DFT results

In the lab, unstrained AgGaS2 (I-42d) shows a band gap of 2.73 eV. tetragonal AgGaS2 (under biaxial strain of -0.8% in the (100) plane) was studied in evGW0@r²SCAN, where its theoretical E_g equals 2.43 eV.
C8H6N2O2S4 [P-1] was studied in HSEsol, where its theoretical E_g equals 1.94 eV.
Mg2LaTaO6 (magnesium lanthanum tantalum oxide) [R-3] (under uniaxial strain of +3% in the [11-20] direction) was studied in DD-RSH-CAM, where its theoretical lowest direct band-gap energy E_dir equals 6.901 eV.
Within LDA (VWN), intermetallic Cu2InSn [Cmmm] is found to have a mean density of states in a window of roughly ±0.2 eV centred on E_F of 0.339 states/eV per atom and a ⟨v_F⟩ of 10.60 10⁵ m/s.
intermetallic Nb2Pt5Al [Pmmm] was studied in PET-OMat-S (machine-learned potential), where its isotropic shear modulus μ (Hill approximation) equals 54.15 GPa, its modulus of elasticity (Hill average) equals 150.6 GPa, its Hill-averaged Poisson ratio equals 0.391, its aggregate compressional wave velocity V_P equals 4.424 km/s, its speed of sound (shear waves, polycrystal) equals 1.872 km/s and its Debye temperature from elastic wave velocities equals 250.3 K.
Co4N [Pm-3m] (+2% uniaxial strain along [001]) was studied in MS-PBEl, where its net magnetization equals 1.28 Bohr magnetons per atom.
Cl [C2/m] was studied in RPA@r²SCAN, where its energy relative to the P21/c phase equals -15.75 meV per atom.
Within PBEsol+DMFT, intermetallic TaRh5 [Cmmm] (under biaxial strain of -0.5% in the (010) plane) is found to have a largest screened d-shell local moment in the paramagnetic phase of 0.089 μ_B, a maximum equal-time d-shell moment of 1.282 μ_B and an effective mass enhancement of 1.171.
Experiment gives unstrained MnPd2 (orthorhombic, Pnma) an ordered moment of 4 μB (powder, for Mn, sample with 32 at% Mn, neutron diffraction). MnPd2 [Cmcm] (on the lattice of MnFe2) was studied in HSE06, where its mean density of states in a window of roughly ±0.2 eV centred on E_F equals 0.237 states/eV per atom, its spin polarization near the Fermi level equals -31.59 % and its largest single-site spin moment (m_max) equals 3.760 μ_B.
SmNi3B2 (samarium nickel boride) [P6/mmm] was studied in MACE-MPA-0 (machine-learned potential) (remark: doubtful: it relaxed to a cell whose proportions differ from the given one's by over 8%), where its formation energy from the elements equals -0.42 eV/atom.
Within HSE06+D3, ordered GaTe0.5S0.5 [R3m] (under uniaxial strain of -3% in the [1-100] direction) is found to have an average Poisson strain of 0.681 %.
Within rigid-ion Morse (force field), GeMg2O4 [C2/m] is found to have a frequency of the lowest Γ-point optical mode (negative values denote imaginary frequencies) of 145.9 1/cm.
Within HSEsol, MnFe2SiGe [Pmm2] (remark: doubtful: it includes the strain energy of another functional's geometry) is found to have a configurational energy (P2/m ordering taken as zero) of -0.966 meV per atom.
Within HSE06+D3, Ga3In5Se4Te4 [P3m1] (4 GPa) is found to have a theoretical lowest direct band-gap energy E_dir of 0.770 eV.
Within HSE06, AlAs3Ga4Sb2 [Imm2] (2 GPa) is found to have an a-axis lattice constant of 4.109 Å, a unit-cell parameter b of 4.110 Å, a unit cell dimension c of 28.95 Å, a volumetric mass density of 5.258 g/cm³, an average distance from each atom to its closest neighbor of 2.501 Å and a minimum distance from Al to its nearest neighbors of 2.459 Å.
TlFeSe2 (thallium iron selenide) [C2/m] (under uniaxial strain of -2% in the [010] direction) was studied in MACE-MPA-0 (machine-learned potential) (remark: not the ground state), where its elastic strain energy equals 1.152 meV per atom and its stress along the uniaxial loading direction (positive for tension) equals -0.745 GPa.
Hf3PtSe8 (hafnium platinum selenide) [P-3m1] was studied in rev-vdW-DF2 (remark: doubtful: the gap is so narrow that the bands may be crossed or inverted), where its theoretical lowest direct band-gap energy E_dir equals 0.969 eV.
Within r²SCAN, Fe4IrCoSi2 (iron iridium cobalt silicide) [P-4m2] is found to have a net magnetization of 1.32 Bohr magnetons per atom.
Within B3PW91, ZnTiN2 (zinc titanium nitride) [Pna2_1] is found to have a theoretical E_g of 3.85 eV.
SrMnCl4 (strontium manganese chloride) [P2/m] (FM configuration) was studied in LDA, where its cell volume per atom equals 23.6 Å3/atom.
Y5ScSb6 [C2/m] was studied in r²SCAN, where its mean density of states in a window of roughly ±0.4 eV centred on E_F equals 0.129 states/eV per atom.
MnNi2Bi3S6 (manganese nickel bismuth sulfide) [C2/m] was studied in MACE-MPA-0 (machine-learned potential), where its frequency of the lowest Γ-point optical mode (negative values denote imaginary frequencies) equals 38.28 1/cm.
Sr4Zr3O10 (strontium zirconium oxide) [I4/mmm] (under uniaxial strain of +2% in the [110] direction) was studied in HSE06, where its theoretical lowest direct band-gap energy E_dir equals 5.035 eV.
Within PBEsol, a sheet of SbTeCl is found to have an average two-dimensional elastic modulus E_2D of 31.96 N/m.
In experiments on C14H18Au2Cl4N2 (C2/m), the volume is 11.88 Å³/atom (298 K, diffraction). C14H18Au2Cl4N2 [C2/m] was studied in r²SCAN+D3(BJ), where its cell volume per atom equals 11.0 Å3/atom.
As measured, NY (Fm-3m) has a band gap of 1.5 eV. Within GW (G0W0@r²SCAN), rock-salt NY [Fm-3m] is found to have a theoretical E_g of 0.80 eV.
BaRuN3 (barium ruthenium nitride) [Cmcm] was studied in r²SCAN (remark: doubtful), where its formation energy from the elements equals -0.40 eV/atom.
intermetallic Co2NiGa [P4/mmm] (AFM ↑↓↑↓) was studied in r²SCAN, where its net magnetization equals 0.00 Bohr magnetons per atom.
intermetallic YLuBi [P4/nmm] (with the lattice vectors of YLuSb) was studied in v2-sregTM, where its mean density of states in a window of roughly ±0.2 eV centred on E_F equals 0.748 states/eV per atom.
Within BLYP, Pd3NiAu2 [P4/mmm] (no spin) (remark: doubtful: it includes the strain energy of another functional's geometry) is found to have an E − E(FM start) of 135.4 meV per Ni atom.
MgCd2Hg2Te5 [Cm] was studied in WC (remark: doubtful: it includes the strain energy of another functional's geometry), where its formation energy from the elements equals -0.34 eV/atom.
SrGaTaO5 (strontium gallium tantalum oxide) [C2/c] (under uniaxial strain of -1.5% in the [010] direction) was studied in HSE06, where its largest Ga–ligand distance in the first coordination shell equals 1.840 Å and its average Poisson strain equals 0.469 %.